{"formula": "Ba4 Fe3 O10", "sg": "I4/mmm", "xc": "r2SCAN+U", "μ_0M_s [T]": 0.61, "spin polarization P at the Fermi energy [%]": 97}
{"formula": "Ba3 Ca2 Sr4", "sg": "C2/m", "xc": "r2SCAN meta-GGA", "d ln μ/d ln V of the magnetic moment μ": -0.10, "bulk modulus under hydrostatic loading [GPa]": 11.3}
{"formula": "Sc2 Sn4 Ti3", "sg": "P21/c", "xc": "r2SCAN meta-GGA", "average Bader charge of Sc [e]": 1.47, "average Bader charge of Ti [e]": 1.11, "average Bader charge of Sn [e]": -1.56}
{"formula": "Al1 Ga3 Pd4 Y2", "sg": "P-4m2", "xc": "r2SCAN meta-GGA", "shortest Pd–Ga distance [Å]": 2.47, "shortest Pd–Al distance [Å]": 2.55, "shortest Y–Pd distance [Å]": 3.12}
{"formula": "Ac1 H6 Li1 Ru1", "sg": "P-6m2", "xc": "r2SCAN meta-GGA", "mean atomic volume [A^3/atom]": 10.3}
{"formula": "Cu3 Ni3 Zn1", "sg": "P63/m", "xc": "r2SCAN meta-GGA", "occupation n_3d per Ni atom": 8.9, "DOS-weighted average of E − EF over occupied Ni 3d states [eV]": -1.74, "occupation n_3d per Cu atom": 9.8, "DOS-weighted average of E − EF over occupied Cu 3d states [eV]": -3.13, "occupation n_3d per Zn atom": 10, "DOS-weighted average of E − EF over occupied Zn 3d states [eV]": -7.60}
{"formula": "Cl6 Na1 Sc1 V1", "sg": "P-31c", "xc": "r2SCAN+U", "depth of the opposite-spin VBM below the overall VBM [eV]": 2.24, "onset of opposite-spin states above the bottom of the conduction band [eV]": 0.04}
{"formula": "Cr1 Fe1 Ti1 V1", "sg": "P4mm", "xc": "r2SCAN meta-GGA", "Ti 3d projected DOS at the Fermi level (states/eV per Ti atom)": 0.65, "V 3d projected DOS at the Fermi level (states/eV per V atom)": 0.46, "Cr 3d projected DOS at the Fermi level (states/eV per Cr atom)": 0.62, "Fe 3d projected DOS at the Fermi level (states/eV per Fe atom)": 0.50}
{"formula": "C8H12CuN6O6", "sg": "P-1", "xc": "HSE06 hybrid DFT", "computed minimum direct band gap [eV]": 3.19}
{"formula": "defect chalcopyrite CdGa2S4", "sg": "I-4", "measured": "refractive index = 2.3 (single crystal, at 500 nm, in the basal plane), refractive index = 2.3 (in the basal plane)", "xc": "r2SCAN shifted to the HSE06 gap", "refractive index perpendicular to the c axis at 589 nm": 2.42, "refractive index for 589 nm light polarised parallel to the c-axis": 2.40}
{"formula": "YZrZn17", "sg": "R3m", "xc": "r2SCAN meta-GGA", "ε2^inter(0.5 eV)": 65, "ε2^inter(0.75 eV)": 59, "ε2^inter(1 eV)": 42, "ε2^inter(1.25 eV)": 31, "ε2^inter(1.5 eV)": 27, "ε2^inter(2 eV)": 28}
{"formula": "C13H12ClN3O3S", "sg": "P-1", "xc": "r2SCAN+rVV10", "electron band mass [mₑ]": 6.30}
{"formula": "PuWN3", "sg": "R3c", "xc": "r2SCAN meta-GGA", "ρλ along the worst axis [×10⁻¹⁶ Ω m²]": 659, "current spin polarisation P [%]": -82}
{"formula": "Zr2TiSe4", "sg": "C2/m", "xc": "r2SCAN meta-GGA", "C44 [GPa]": 53.4, "C55 [GPa]": 49.0, "C66 [GPa]": 47.0, "C15 [GPa]": -14.3, "C25 [GPa]": 13.2, "C35 [GPa]": 15.3}
{"formula": "La2 Rh2 Sn1", "sg": "Immm", "xc": "r2SCAN meta-GGA", "shortest Rh–Sn distance [Å]": 2.77, "shortest La–Rh distance [Å]": 3.01}
{"formula": "Al1 O9 Sr3 Ti2", "sg": "P-3m1", "xc": "r2SCAN meta-GGA", "average atomic basin volume of strontium from Bader analysis [Å3]": 15.2, "average atomic basin volume of aluminum from Bader analysis [Å3]": 3.1, "average atomic basin volume of titanium from Bader analysis [Å3]": 6.6, "average atomic basin volume of oxygen from Bader analysis [Å3]": 12.5}